At the PBEsol level, a Si substitutional on As (SiAs) (next to 6 Zr) in ZrTiAs2 (P-6m2, #187) (1 of 16 replaced) shows a length of lattice vector a of 3.693 Å, a unit cell dimension c of 12.40 Å, a ⟨d⟩ from the doped site to its 6 NNs of 2.730 Å and a relative change in volume per atom of -0.002 %.
At the PBEsol level, Sr3Zn4Sb4 (Immm, #71) shows a length of lattice vector a of 4.973 Å, a unit-cell parameter b of 7.358 Å, a unit cell dimension c of 15.30 Å, a theoretical density of 5.999 g/cc, a ⟨dNN⟩ of 2.896 Å and a minimum nearest-neighbour distance of 2.659 Å.
According to PBE+D3(BJ), N substituting for O (site 1 of 3) in CrO3 (Ama2) (16.7% N) has a length of lattice vector a of 5.812 Å, a unit-cell parameter b of 8.470 Å, a unit cell dimension c of 4.658 Å, a mean dopant–nearest-neighbour distance of 1.620 Å and a relative change in volume per atom of -1.636 %.
At the LDA level, Sc2VN3 (P-3m1, #164) shows a length of lattice vector a of 3.029 Å and a unit cell dimension c of 7.432 Å.
According to PBEsol, MgZn2Te3 (P3m1, #156) has a length of lattice vector a of 4.366 Å and a unit cell dimension c of 10.80 Å.
According to PBEsol, hexagonal molybdenum phosphide has a length of lattice vector a of 3.210 Å, a unit cell dimension c of 3.175 Å, a theoretical density of 7.441 g/cc, a ⟨dNN⟩ of 2.440 Å and a minimum nearest-neighbour distance of 2.440 Å. Experimentally, MoP (P-6m2) has a = 3.22, c = 3.19 Å and a density of 7.34 g/cm³.
According to PBEsol, TbAl4 (Imma) has a length of lattice vector a of 4.393 Å, a unit-cell parameter b of 6.159 Å, a unit cell dimension c of 13.62 Å, a theoretical density of 4.810 g/cc, a ⟨dNN⟩ of 2.757 Å and an average distance from Tb to its 13 nearest neighbors of 3.068 Å. In experiments on TbAl4 (phase not stated), the density is 4.661 g/cm³ (X-ray density).
At the PBE level, a (11-20) film of HfNbC2 (about 8 Å thick ({110} on the underlying cubic axes)) shows a length of lattice vector a of 5.579 Å, a unit-cell parameter b of 5.597 Å, a ⟨dNN⟩ of 2.174 Å and a geometric thickness (center to center of the outermost atoms) of 6.371 Å.
At the PBE+D3(BJ) level, rhombohedral bismuth triiodide shows a length of lattice vector a of 7.525 Å, a unit cell dimension c of 20.64 Å, a theoretical density of 5.806 g/cc, a ⟨dNN⟩ of 3.089 Å and an average distance from Bi to its 6 nearest neighbors of 3.096 Å. Measurements on BiI3 (R-3) find a = 7.516 Å (BiI3 type) and a density of 5.8 g/cm³ (hexagonal, 298 K).
At the PBEsol level, an Al substitutional on Zn (AlZn) in wurtzite zinc selenide (P63mc, #186) (1 of 18 replaced) shows a length of lattice vector a of 4.004 Å, a unit cell dimension c of 6.548 Å, a ⟨d⟩ from the doped site to its 4 NNs of 2.434 Å and a relative change in volume per atom of 1.385 %.
At the PBEsol level, Pt5AlP (P4/mmm, #123) shows a length of lattice vector a of 3.901 Å and a unit cell dimension c of 6.793 Å. As measured, Pt5AlP (P4/mmm) has a = 3.896, c = 6.818 Å (tetragonal).
According to PBE+D3(BJ), zirconium disulfide (ZrS2) (P63mc, #186) has a length of lattice vector a of 3.639 Å, a unit cell dimension c of 11.58 Å, a theoretical density of 3.885 g/cc, a ⟨dNN⟩ of 2.557 Å and a mean layer spacing of 5.789 Å. As measured, ZrS2 (hexagonal, P-3m1) has a density of 3.82 g/cm³ (298 K).
According to r²SCAN, Ca3S2Se (P-6m2, #187) has a length of lattice vector a of 4.035 Å, a unit cell dimension c of 10.38 Å, a theoretical density of 2.988 g/cc, a ⟨dNN⟩ of 2.876 Å and a minimum nearest-neighbour distance of 2.850 Å.
According to rev-vdW-DF2, a Sn substitutional on Sc (SnSc) in Sc2Ge2Te5 (P-3m1, #164) (1 of 8 replaced) has a length of lattice vector a of 4.180 Å, a unit cell dimension c of 17.08 Å, a ⟨d⟩ from the doped site to its 6 NNs of 3.107 Å and a relative change in volume per atom of 0.570 %.
According to PBE, tetragonal strontium molybdate has a length of lattice vector a of 5.463 Å and a unit cell dimension c of 12.19 Å. When it is measured, a = 5.38, c = 11.98 Å (H0_4 type).
According to PBE, CaGa2 (P63/mmc) has a length of lattice vector a of 4.519 Å and a unit cell dimension c of 7.382 Å. In experiments on it, a = 4.471, c = 7.392 Å (Guinier powder XRD).
At the PBEsol level, double perovskite strontium nickel molybdate (I4/m, #87) shows a length of lattice vector a of 5.488 Å and a unit cell dimension c of 7.877 Å. Measurements on Sr2NiMoO6 (I4/m) find a = 5.547, c = 7.897 Å (295 K, neutron powder diffraction).
According to PBEsol, WMo2Pt6 (C2/m, #12) has a length of lattice vector a of 9.153 Å, a unit-cell parameter b of 2.747 Å and a unit cell dimension c of 11.41 Å.
At the r²SCAN level, a Sb substitutional on Hf (SbHf) in Hf2Sn2S7Te (Cm, #8) (1 of 4 replaced) shows a length of lattice vector a of 12.88 Å, a unit-cell parameter b of 7.531 Å, a unit cell dimension c of 7.424 Å, a ⟨d⟩ from the doped site to its 5 NNs of 2.618 Å and a relative change in volume per atom of 0.698 %.
At the rev-vdW-DF2 level, WSeTe (P63mc, #186) shows a length of lattice vector a of 3.418 Å, a unit cell dimension c of 13.57 Å, a theoretical density of 9.448 g/cc, a ⟨dNN⟩ of 2.616 Å and a mean layer spacing of 6.783 Å.
At the PBE+D3(BJ) level, WSSe (P3m1, #156) shows a length of lattice vector a of 3.214 Å and a unit cell dimension c of 24.94 Å.
At the r²SCAN level, HfZr2N3 (I4/mmm) shows a length of lattice vector a of 3.224 Å and a unit cell dimension c of 13.73 Å.
At the PBEsol level, Cu2SSe (P3m1, #156) shows a length of lattice vector a of 3.796 Å and a unit cell dimension c of 16.82 Å.
According to PBE+D3(BJ), Ga2SeS (P3m1, #156) has a length of lattice vector a of 3.698 Å and a unit cell dimension c of 15.63 Å.
According to PBEsol, K2PtCl6-type Rb2WCl6 has a length of lattice vector a of 9.816 Å, a theoretical density of 3.985 g/cc, a ⟨dNN⟩ of 2.607 Å and a minimum nearest-neighbour distance of 2.360 Å. In the lab, it shows a = 10.02 Å (synchrotron powder X-ray diffraction).
According to r2SCAN+D3(BJ), an As substitutional on Te (AsTe) (site 5 of 5) in Bi2Sb4Te9 (P-3m1, #164) (3.7% As-doped) has a length of lattice vector a of 4.298 Å, a unit cell dimension c of 30.97 Å, a ⟨d⟩ from the doped site to its 6 NNs of 2.981 Å and a relative change in volume per atom of -1.238 %.
At the PBEsol level, a two-dimensional (2D) nanosheet of Sb6SSe4Te4 shows a length of lattice vector a of 7.089 Å, a unit-cell parameter b of 12.28 Å and a geometric thickness (center to center of the outermost atoms) of 7.053 Å.
At the r²SCAN level, HfTaNb4N6 (Pm, #6) shows a length of lattice vector a of 2.994 Å, a unit-cell parameter b of 5.563 Å and a unit cell dimension c of 7.917 Å.
According to r²SCAN, LuPdIn (P31m, #157) has a length of lattice vector a of 7.626 Å and a unit cell dimension c of 3.713 Å.
At the r²SCAN level, spinel iron chromium sulfide shows a length of lattice vector a of 9.957 Å. In experiments on it, a = 9.966 Å (daubreeite, spinel type, 298 K, X-ray diffraction).
At the r²SCAN level, HfZrN2 (C2/m) shows a length of lattice vector a of 10.65 Å, a unit-cell parameter b of 3.210 Å, a unit cell dimension c of 5.599 Å and an angle between the a and c axes of the conventional cell of 100.2 °.
According to PBEsol, a Ni substitutional on Co (NiCo) in B2 cobalt aluminide (Pm-3m, #221) (12.5% Ni-doped) has a length of lattice vector a of 2.828 Å, a ⟨d⟩ from the doped site to its 8 NNs of 2.457 Å and a relative change in volume per atom of 0.612 %.